| compound | space group | case | method | average volume per atom [Å3/atom] | lab value |
|---|---|---|---|---|---|
| CPb3 | P3m1 | - | PET-MAD-S 1.6 (machine-learned potential) | 27.1 | - |
| Ga2N | P6_3mc | - | r²SCAN | 12.4 | - |
| Ti3VC3N | R3m | - | GFN1-xTB (tight binding) | 9.1 | - |
| ZnHg2Te3 | I-4m2 | - | Stillinger-Weber (force field) | 31.8 | - |
| Y4Pd3PtBi4 | P-43m | - | HSE06 | 24.8 | - |
| Si2GeC | C2/m | - | LDA | 14.8 | - |
| Pb2H2O2ClBr | P3m1 | - | SCAN0 | 19.1 | - |
| V6PtCd | Pm-3 | - | r2SCAN+D3(BJ) | 13.9 | - |
| Al3Ni2 | Immm | - | r2SCAN+rVV10 | 12.9 | - |
| TaVMoRu | P4mm | under biaxial strain of +1% in the (100) plane | r2SCAN+SOC | 15.3 | - |
| NiAl (nickel monoaluminide) | P6_3/mmc | - | r²SCAN | 13.8 | NiAl (Pm-3m): volume = 11.96 Å³/atom (diffraction) |
| Ti2In2N | R-3m | - | PET-MAD-S 1.6 (machine-learned potential) | 16.4 | - |
| Ga2O3 | R3m | - | MACE-MPA-0 (machine-learned potential) | 10.6 | Ga2O3 (C2/m): volume = 10.44 Å³/atom (273 K, diffraction) |
| 1T-palladium diselenide | - | P = 5 GPa | r2SCAN-L | 19.3 | PdSe2 (Pbca) at ambient pressure: volume = 21.20 Å³/atom (diffraction) |
| SrLa2S2F4 | I4/mmm | - | optPBE-vdW | 18.5 | - |
| YTl2InCl6 | R3 | - | HSE06 | 35.2 | - |